DFT results

Ba2InSbSe5 (Cmc21) was studied in rVV10, where its lattice constant a equals 4.372 Å, its lattice constant b equals 19.319 Å and its lattice constant c equals 13.264 Å. When it is measured, a = 4.305, b = 18.968, c = 13.034 Å (153 K, diffraction, on the paper's own axes).
TeCl4 (C2/c) was studied in revTPSS (remark: it relaxed far from the starting structure), where its lattice constant a equals 20.144 Å, its lattice constant b equals 11.108 Å, its lattice constant c equals 18.306 Å and its cell angle β equals 116.29 degrees.